Calculated properties

PET-MAD-S 1.6 (machine-learned potential) run on monoclinic InAlBSb3 [Cm] finished: volume = 27 Å³ per atom
DFT (LDA) run on EuGe2-type calcium disilicide finished: volume = 20 Å³ per atom [lab value: volume 22.25 Å³/atom (diffraction)]